DFT results

Within r2SCAN meta-GGA, cubic TiMnRuGa in F4̄3m is found to have a calculated VBM–CBM gap of 0.00 eV.
ThPuTe6 in Amm2 was studied in HSE06 hybrid DFT, where its calculated VBM–CBM gap equals 0.00 eV.
Sr2RhTaO6 in I4/m was studied in HSE06 hybrid DFT, where its calculated VBM–CBM gap equals 3.03 eV.
Within r2SCAN meta-GGA, PaPtCu in P63/mmc is found to have a calculated VBM–CBM gap of 0.00 eV.
Within r2SCAN meta-GGA, orthorhombic Sc₆AgAu₅ in Cmmm is found to have a calculated VBM–CBM gap of 0.00 eV.
tetragonal LaPd₂SbP in P4/nmm was studied in r2SCAN meta-GGA, where its calculated VBM–CBM gap equals 0.00 eV.
tetragonal SmCo₉Si₄ in I4/mcm was studied in r2SCAN meta-GGA (remark: 4f levels left out), where its calculated VBM–CBM gap equals 0.00 eV. Experimentally, it has a band gap of 0 eV (metallic, no gap).
Within GW (G0W0 from r²SCAN), tetragonal Bi₃O₂S₃ in I4/mmm is found to have a calculated VBM–CBM gap of 0.96 eV.
tetragonal Fe₄Pd₅Pt₄ in I4/m was studied in r2SCAN meta-GGA, where its calculated VBM–CBM gap equals 0.00 eV.
Within r2SCAN meta-GGA, BaPt5Ge3 in Cmcm is found to have a calculated VBM–CBM gap of 0.00 eV.
Within HSE06 hybrid DFT, rhombohedral K₂LiMoCl₆ in R3̄m is found to have a calculated VBM–CBM gap of 3.51 eV.
Within r2SCAN meta-GGA, tetragonal SrCu₈As₄ in I4/m is found to have a calculated VBM–CBM gap of 0.00 eV.